At the PBEsol level, Sr2Fe4GeP3 (space group Amm2) (+2.25% shear strain between [100] and [010]) shows a calculated energy gap of 0.0 eV.
According to r2SCAN+D3(BJ), C6H8N2O3 (space group C2/c) (at 6 GPa) has a largest N–ligand distance in the first coordination shell of 1.336 Å and a volume change of -18.21 %.
According to TASK, CaLa2PbO6 (space group R-3) has a median optical transition energy of 9.503 eV.
According to PBEsol, delta-WN (uniaxial [0001] strain of +3%) has an atomic volume of 10 A^3/atom. Experimentally, unstrained WN (P-6m2) has a volume of 10.23 Å³/atom (diffraction).